1. SnB4O7 [Pmn21], (110) surface: r²SCAN surface energy γ 0.74 J/m^2
2. Ba8La15RhO32 [R-3m, No. 166]: HSE06 theoretical E_g 3.72 eV
3. Sc7As3 [I4/mcm, No. 140]: r²SCAN bulk modulus K 83 GPa
4. Th2Mn12P7 [P-6], (21-30) surface: r²SCAN surface energy γ 1.54 J/m^2
5. La2Ru2Sn [C2/c, No. 15]: r²SCAN atomic volume 23.8 Å³/atom
6. LiAsN2 [Pna21]: a fit to the RPA's screening (on r2SCAN's bands) inverse screening length 1.36 Å⁻¹
7. Rb2Pb2O3 [I213], neutral O vacancy: r2SCAN+rVV10 M_tot(with vacancy) − M_tot(pristine) 0.00 μ_B
8. TaCu2 [P6_3/mmc, No. 194]: r²SCAN net magnetization 0.36 μB/atom
9. InGa2AlO6 [C2/c, No. 15]: DD-r2SCANH with spin-orbit coupling excess of the smallest direct bandgap over the fundamental bandgap at the DD-r2SCANH level 0.04 eV
10. Dy3Cu2Ga3 [Cmcm, No. 63], (021)-oriented surface: r²SCAN work function 2.77 eV
11. chalcopyrite magnesium germanium phosphide: the study of doping limits (r2SCAN, against HSE06's band edges) n-type dopability limit below the conduction-band minimum (CBM) 0.179 eV, p-type Fermi-level pinning energy above the valence-band maximum 0.38 eV
12. LiBa4CuO4(CO3)2 [I-42m], (001) surface: r²SCAN surface energy γ 0.78 J/m^2
13. L10 NiPt: r²SCAN net magnetization 0.65 μB/atom; vs observed: Ni0.5Pt0.5 (alloy, Fm-3m): saturation moment per atom = 0.22 μB (average moment per atom)
14. double perovskite Ba2HoSbO6: HSE06 (remark: 4f levels left out) theoretical smallest valence-to-conduction band separation at the same k-point 5.61 eV
15. HoPd2In7 [I4/mmm, No. 139], (116)-oriented surface: RPBE hydrogen adsorption energy calculated with the RPBE functional 0.11 eV
16. Cd3BeSe4 [P-43m, No. 215], interstitial Cl atom: r2SCAN+rVV10 lattice volume expansion due to a single chlorine interstitial 17.2 Å3, change in total magnetic moment of the cell on adding one Cl atom 0.98 μ_B
17. calcium metaplumbate [P-1, No. 2]: r²SCAN enthalpy of formation -1.91 eV/atom
18. ZrCoSn [P-62m, No. 189]: r²SCAN enthalpy of formation -0.44 eV/atom
19. Zr4SiAs [Pmc2_1, No. 26]: r²SCAN net magnetization 0.00 μB/atom
20. zinc-blende indium antimonide [F-43m, No. 216], (110)-oriented surface: RPBE (remark: relaxed again to a volume 9% larger than its try's) hydrogen adsorption energy calculated with the RPBE functional 0.89 eV
21. quadruple perovskite LaCu3Cr4O12, neutral Cr vacancy, chromium-rich environment: r2SCAN+U ΔE_f 7.92 eV
22. FeCo3Ni3 [R3, No. 146]: r²SCAN mass density 9.01 g/cm^3, decomposition energy ΔE_d (compound minus competing phases) 50 meV/atom, cohesion energy 4.72 eV/atom, total DOS at the Fermi energy 0.81 per eV per atom
23. MnPd4 [I4/m], (310) surface: r²SCAN surface energy γ 1.73 J/m^2
24. Y3Zr2Sb3 [P6_3/mcm, No. 193]: PBEsol mass density 6.95 g/cm^3, decomposition energy ΔE_d (compound minus competing phases) -13 meV/atom, total DOS at the Fermi energy 0.54 per eV per atom